Q: What does DFT (r2SCAN) give for Ba₄MnRe₂O₁₂ in #166?
A: The highest spin magnetic moment among all atomic sites is 4.450 μB.

Q: What does DFT-PBE give for Li₂MgMn₃O₈ in #166?
A: The highest spin magnetic moment among all atomic sites is 2.466 μB.
Experiment gives Li2MgMn3O8 (cation-ordered cubic spinel, P4332) an ordered moment of 3 μB (powder, for Mn, 1.8 K, SQUID magnetisation isotherm up to 7 T).

Q: What does DFT-PBEsol give for CoZnO2 in P3m1 (+1.2% biaxial strain in the (0001) plane)?
A: The highest spin magnetic moment among all atomic sites is 2.517 μB, the elastic strain energy is 1.954 meV per atom and the direction-averaged in-plane stress σip (positive for tension) is 2.159 GPa.

Task: estimate the PBE+U result for CsBeCrF6 in P21/m.
Answer: highest spin magnetic moment among all atomic sites 2.910 μB

Q: What does DFT (LDA) give for FeC₂N₂S₂ in #12?
A: The highest spin magnetic moment among all atomic sites is 0.000 μB.
In experiments on it, the ordered moment is 4.95 μB (for Fe, 10 K, neutron powder diffraction).

Task: estimate the DFT (r2SCAN) result for CrFeNb₂O₈ in #44.
Answer: highest spin magnetic moment among all atomic sites 4.120 μB

Q: What does DFT (r2SCAN) give for K₂CoZnF₆ in #123?
A: The highest spin magnetic moment among all atomic sites is 2.720 μB.

Q: What does DFT (r2SCAN) give for CaNiV₃O₁₀ in #2?
A: The highest spin magnetic moment among all atomic sites is 1.690 μB.

Task: estimate the PBE+U result for MgCo₃Ti₄O₁₂ in #204.
Answer: highest spin magnetic moment among all atomic sites 2.690 μB

Q: What does DFT-PBEsol give for Hf₂Ti₂CrN₅ in #44 (remark: doubtful)?
A: The highest spin magnetic moment among all atomic sites is 1.970 μB.

Q: What does DFT (r2SCAN) give for Cs₂BaV₄O₁₂ in #123?
A: The highest spin magnetic moment among all atomic sites is 0.000 μB.

Q: What does PBE+U give for Tl₄MnFe₃O₈ in #12?
A: The highest spin magnetic moment among all atomic sites is 4.270 μB.

Q: What does DFT-PBE give for SrFe₂P₄O₁₄ in #2 (ferromagnetic order)?
A: The highest spin magnetic moment among all atomic sites is 3.835 μB.

Q: What does DFT (LDA) give for ZnNiO₂ in #166 (fixed CdNiO₂ cell)?
A: The highest spin magnetic moment among all atomic sites is 1.495 μB.

Q: What does DFT (LDA) give for EuTiO₃ in #140 (ε_biax = +2.4% in the (001) plane)?
A: The highest spin magnetic moment among all atomic sites is 6.480 μB, the elastic strain energy is 13.63 meV per atom and the direction-averaged in-plane stress σip (positive for tension) is 7.823 GPa.

Q: What does DFT (r2SCAN) give for Bi₄CoNi₃O₁₂ in #2?
A: The highest spin magnetic moment among all atomic sites is 2.680 μB.

Task: estimate the PBE+U result for BaMnSb₂ in #139.
Answer: highest spin magnetic moment among all atomic sites 4.387 μB
In the lab, BaMnSb2 (I4/mmm) shows an ordered moment of 3.95 μB (for Mn, at 4 K, by neutron diffraction, on a single crystal).

Q: What does DFT-PBEsol give for Co2NiCu2 in P3m1 (+1.5% uniaxial strain along [0001])?
A: The highest spin magnetic moment among all atomic sites is 1.628 μB and the uniaxial stress (tension positive) is 4.461 GPa.

Task: estimate the WC result for Eu₃STe₂ in #164.
Answer: highest spin magnetic moment among all atomic sites 6.804 μB

Q: What does DFT-PBE give for hexagonal Laves phase Mn₂Co₃Ge?
A: The highest spin magnetic moment among all atomic sites is 3.500 μB.

Task: estimate the DFT (r2SCAN) result for Mn₂Co₂Ta₂O₉ in #165.
Answer: highest spin magnetic moment among all atomic sites 4.530 μB

Task: estimate the DFT (r2SCAN) result for Pb3NiNb2O9 in Cm.
Answer: highest spin magnetic moment among all atomic sites 1.690 μB

Task: estimate the DFT-PBE result for cubic K2ReBr6 in Fm-3m (+2% biaxial strain in the (111) plane, other dimensions held) (remark: not the ground state).
Answer: highest spin magnetic moment among all atomic sites 1.943 μB, elastic strain energy 1.892 meV per atom and direction-averaged in-plane stress σip (positive for tension) 0.421 GPa

Q: What does r2SCAN+rVV10 give for MnBi₂Se₂Te₂ in #160 (ε_biax = +2% in the (0001) plane)?
A: The highest spin magnetic moment among all atomic sites is 4.388 μB.

Task: estimate the DFT-PBE result for MgMnF₄ in #65 (fixed MgCoF₄ cell).
Answer: highest spin magnetic moment among all atomic sites 4.459 μB

Task: estimate the PBE+U result for Sr₆MnNb₂O₁₂ in #12.
Answer: highest spin magnetic moment among all atomic sites 4.550 μB

Q: What does DFT (r2SCAN) give for MnSiO₃ in #148 (fixed MnGeO₃ cell)?
A: The highest spin magnetic moment among all atomic sites is 4.538 μB.

Q: What does r2SCAN+rVV10 give for SrMnSb₂ in #119 (under 8 GPa)?
A: The highest spin magnetic moment among all atomic sites is 3.954 μB.
Experiment gives SrMnSb2 (orthorhombic Pnma) at ambient pressure an ordered moment of 3.8 μB (for Mn, neutron diffraction).

Q: What does PBEsol+U give for CrF₂ in #14 (ε_biax = +2.4% in the (100) plane)?
A: The highest spin magnetic moment among all atomic sites is 3.130 μB.
Experiment gives unstrained CrF2 (P21/c) an ordered moment of 3.96 μB (for Cr, 4.2 K).

Task: estimate the PBE+U result for AgFeRhF₆ in #102.
Answer: highest spin magnetic moment among all atomic sites 3.790 μB

Q: What does DFT (r2SCAN) give for Cs2Rb2Mn2O5 in C2/c?
A: The highest spin magnetic moment among all atomic sites is 3.670 μB.

Q: What does DFT (r2SCAN) give for NaMnAlF₆ in #150?
A: The highest spin magnetic moment among all atomic sites is 4.650 μB.